When VSO5 (P4/n) is measured, the volume is 11.48 Å³/atom (diffraction). Calculations on alpha-VSO<sub>5</sub> (collinear AFM, moments changing sign from one (100) plane to the next) with GGA-PBEsol yield a volume per atom of 11.4 Å³ per atom.
With r²SCAN, we obtain for SnSi<sub>5</sub>Ge<sub>6</sub> in Pm, #6 (ε_[100] = +1.6%, uniaxial) a volume per atom of 22.6 Å³ per atom.
Calculations on NaRbGeAs<sub>2</sub> in Ima2, #46 with PET-OMat-S (machine-learned potential) yield a volume per atom of 33.1 Å³ per atom.
With PET-OMat-S (machine-learned potential), we obtain for CoAl4 in I4/m a volume per atom of 14.2 Å³ per atom.
When unstrained MnNi (P4/mmm) is measured, the volume is 11.89 Å³/atom (diffraction). Calculations on MnNi in R-3m, #166 ((0001) plane strained biaxially by +1.5%) with MACE-MPA-0 (machine-learned potential) yield a volume per atom of 11.7 Å³ per atom.
With GGA-PBE, we obtain for ordered In<sub>0.75</sub>Ga<sub>0.25</sub>As in Amm2, #38 (at p = 8 GPa) a volume per atom of 25.0 Å³ per atom.
Measurements on AgLa (Pm-3m) find a volume of 26.58 Å³/atom (diffraction). With r²SCAN, we obtain for CsCl-type AgLa in Pm-3m a volume per atom of 27.8 Å³ per atom.
Calculations on AlGaInAs<sub>3</sub> in P3m1, #156 with AM05 yield a volume per atom of 24.9 Å³ per atom.
With PET-OMat-S (machine-learned potential), we obtain for YNaGe<sub>2</sub>O<sub>6</sub> in P4/mmm, #123 (at p = 8 GPa) a volume per atom of 10.3 Å³ per atom.
With PET-OMat-S (machine-learned potential), we obtain for ordered Hf<sub>0.5</sub>Zr<sub>0.5</sub>O<sub>2</sub> in Pc, #7 ((001) plane strained biaxially by -0.5%) a volume per atom of 11.3 Å³ per atom.
Experiment gives Ge (Fd-3m) a volume of 22.63 Å³/atom (298 K, diffraction). Calculations on BC8 Ge with GGA-PBE yield a volume per atom of 22.0 Å³ per atom.
Calculations on HfSnO<sub>4</sub> in P-42<sub>1</sub>m, #113 with GGA-PBE yield a volume per atom of 12.7 Å³ per atom.
Calculations on GeSi<sub>2</sub> in I-4m2, #119 (ε_[001] = -2%, uniaxial) with GGA-PBEsol yield a volume per atom of 20.8 Å³ per atom.
Calculations on ordered Sn<sub>0.5</sub>Ge<sub>0.25</sub>Si<sub>0.25</sub> in P3m1, #156 (ε_[0001] = +2%, uniaxial) with GFN1-xTB (tight binding) yield a volume per atom of 27.8 Å³ per atom.
Calculations on InNi<sub>2</sub>Sb in P2<sub>1</sub>, #4 (at p = 3 GPa) with GGA-PBEsol yield a volume per atom of 15.6 Å³ per atom.
In the lab, VTaO5 (Pnma) shows a volume of 16.19 Å³/atom (diffraction). With GGA-PBE, we obtain for VTaO<sub>5</sub> in Pm, #6 a volume per atom of 13.0 Å³ per atom.